compound; symmetry; system; theory; result; lab value
monoclinic SrGdO4; #8; -; PBEsol; bulk modulus B0 77 GPa; -
tetragonal Ta7Pt; #139; uniaxial [100] strain of -1.5%; r²SCAN; V/N 17.4 Å³/atom; -
tetragonal Na5PS; #123; -; r²SCAN; V/N 21.7 Å³/atom; -
tetragonal Ca2LaNbO6; #87; -; r²SCAN; calculated band-gap energy 3.45 eV; -
tetragonal InAgCu2Sn8; #139; -; r2SCAN+rVV10; DOS within ~0.4 eV of EF 0.396 states/eV per atom; -
orthorhombic CoBiTe; #31; -; LDA; ΔHf -0.06 eV/atom; -
rhombohedral LaNiAgGa; #160; with the lattice vectors of LaNiCuGa; HSE06; calculated band-gap energy 0.00 eV; -
monoclinic GaAl2N3; #9; -; PBEsol; εs 9.1; -
tetragonal SiBr4; #121; under 4 GPa; LDA; V/N 24.7 Å³/atom; SiBr4 (P21/c) at ambient pressure: volume = 33.91 Å³/atom (147 K, diffraction)
trigonal MgCd2S3; #164; -; MACE-MPA-0+D3(BJ) (machine-learned potential); V/N 19.1 Å³/atom; -
tetragonal Sr2IrH5; #107; uniaxial [001] strain of +3.6%; PET-OMAD-S (machine-learned potential); V/N 13.6 Å³/atom; -
Al3GaN4; Amm2; -; HSE06; average nearest-neighbor distance around Al (CN = 4) 1.890 Å; -
B8 BaO; -; (10-10) biaxial strain, ε = -1%; HSE06; calculated smallest direct gap 3.771 eV; unstrained BaO (NaCl type, Fm-3m): smallest direct gap = 3.98 eV (single crystal, 2 K, direct gap at X point)
tetragonal K2MgI4; #139; -; BLYP; "lowest zone-center optical phonon frequency (negative if imaginary) -25.14 cm-1; average electronic part of the relative permittivity 3.141; long-wavelength index of refraction (isotropic average) 1.772; signed birefringence (nε − nω) -0.027"; -
TiWCu; P4/nmm; -; PBEsol; room-temperature resistivity 13.1 μΩ·cm; -
tetragonal BaIr2P2; #139; with the lattice vectors of BaIr2As2; PBEsol; room-temperature resistivity 42.6 μΩ·cm; -